Calculated properties

At the revPBE+D3 level, Mn₅Si₃O₁₂ garnet (remark: D3 may have made this false) shows a spin moment per Mn atom of 4.29 μB. Experiment gives LaSi2 (I41/amd) a formation enthalpy of -183 kJ/mol (298 K). According to vdW-DF3-opt2, alpha-ThSi2-type lanthanum disilicide has a ΔHf of -0.7 eV atom⁻¹. Experiment gives Os (P63/mmc) a bulk modulus of 412 GPa. According to BLYP, Os (P63/mmc) has a B0 of 347 GPa. In experiments on Mn3O4 (I41/amd), the bulk modulus is 137.4 GPa. According to r2SCAN0, Mn3O4 (I41/amd) has a B0 of 155 GPa. Experimentally, Cr2GeC (P63/mmc) has a shear modulus of 80 GPa (211 MAX phase), a Young's modulus of 200 GPa (polycrystal) and a Poisson's ratio of 0.29 (211 MAX phase). At the revPBE level, Cr2GeC MAX phase (P63/mmc) shows an aggregate shear modulus of 85.3 GPa, an isotropic Young's modulus of 219 GPa, an isotropic Poisson ratio ν of 0.285, an elastic stiffness c11 of 270 GPa, an elastic stiffness c12 of 122 GPa and an elastic stiffness c13 of 109 GPa. In experiments on Ba3MgTa2O9 (P-3m1), the static permittivity is 24 (ceramic, sintered at 1640 C). According to B3LYP, 1:2 ordered perovskite barium magnesium tantalate has an εs of 33. Experimentally, BiOCl (P4/nmm) has a band gap of 3.21 eV (undoped). At the G0W0 and the Bethe-Salpeter equation, for the lowest exciton, which may be dark or indirect level, tetragonal bismuth chloride oxide (P4/nmm) (based on the r²SCAN-rVV10 crystal structure) (remark: estimated for the indirect exciton, with the direct one at 4.11 eV) shows a computed Eg^opt of 3.78 eV. At the OFR2 level, Cu2CoSnS4 (I-42m) shows a spin moment per Co atom of 2.06 μB. In the lab, FeSi (P213) shows a Debye temperature of 494 K (epsilon, from Mössbauer f-factor, 300-850 K, Mössbauer spectroscopy). At the HSEsol level, ε-iron monosilicide shows a Debye characteristic temperature of 684 K. At the revPBE+D3 level, monoclinic TeCl₄ (tellurium tetrachloride) (C2/c) shows an a-axis lattice constant of 16.799 Å, a cell parameter along the b axis of 10.515 Å, a unit-cell edge length c of 14.994 Å and a β angle of 116.74 degrees. According to AM05, NbSe3 (P21/m) has a B0 of 16 GPa. When Re2C (P63/mmc) is measured, a = 2.842, c = 9.858 Å (powder XRD). According to r²SCAN, hexagonal Re₂C (P6₃/mmc) has a unit-cell edge length c of 9.841 Å.